DFT results

At the HSE level, rock salt NiO (remark: without scattering by spins) shows a lattice thermal conductivity along a at 300 K by the Boltzmann equation in HSE06 of 39.92 W/(m K), a lattice thermal conductivity along b at 300 K by the Boltzmann equation in HSE06 of 39.92 W/(m K), a lattice thermal conductivity along c at 300 K by the Boltzmann equation in HSE06 of 39.92 W/(m K), a mean lattice thermal conductivity with one isotope of each element at 300 K by the Boltzmann equation in HSE06 of 41.33 W/(m K) and a lattice thermal conductivity in HSE06 at 300 K in the best direction of 39.92 W/(m K). When it is measured, the thermal conductivity is 30 W/(m K) (300 K) and the thermal conductivity is 20 W/(m K) (ceramic, 300 K, 11.5% porosity).
At the HSE level, ScGd3O6 (space group Cmc21, #36) (remark: without scattering by spins) shows a lattice thermal conductivity along a at 300 K by the Boltzmann equation in HSE06 of 3.01 W/(m K), a lattice thermal conductivity along b at 300 K by the Boltzmann equation in HSE06 of 2.81 W/(m K), a lattice thermal conductivity along c at 300 K by the Boltzmann equation in HSE06 of 4.19 W/(m K), a mean lattice thermal conductivity with one isotope of each element at 300 K by the Boltzmann equation in HSE06 of 3.34 W/(m K) and a lattice thermal conductivity in its best direction at 300 K by the Boltzmann equation in HSE06 of 4.19 W/(m K).
At the HSE level, Ni2CdTeO6 (space group R3, #146) (remark: without scattering by spins) shows a lattice thermal conductivity along a at 300 K by the Boltzmann equation in HSE06 of 5.72 W/(m K), a lattice thermal conductivity along b at 300 K by the Boltzmann equation in HSE06 of 5.72 W/(m K), a lattice thermal conductivity along c at 300 K by the Boltzmann equation in HSE06 of 5.42 W/(m K), a mean lattice thermal conductivity with one isotope of each element at 300 K by the Boltzmann equation in HSE06 of 5.69 W/(m K) and a lattice thermal conductivity in its best direction at 300 K by the Boltzmann equation in HSE06 of 5.72 W/(m K).
At the HSE level, kesterite SnZnAg2S4 shows a lattice thermal conductivity along a at 300 K by the Boltzmann equation in HSE06 of 1.51 W/(m K), a lattice thermal conductivity along b at 300 K by the Boltzmann equation in HSE06 of 1.51 W/(m K), a lattice thermal conductivity along c at 300 K by the Boltzmann equation in HSE06 of 1.38 W/(m K), a free path beyond which half of the heat is carried at 300 K by the Boltzmann equation in HSE06 of 52.3 nm, a mean lattice thermal conductivity with one isotope of each element at 300 K by the Boltzmann equation in HSE06 of 1.47 W/(m K) and a share of the heat-carrying phonons' scattering that is by four-phonon collisions at 300 K by the Boltzmann equation in HSE06 of 29.3 %.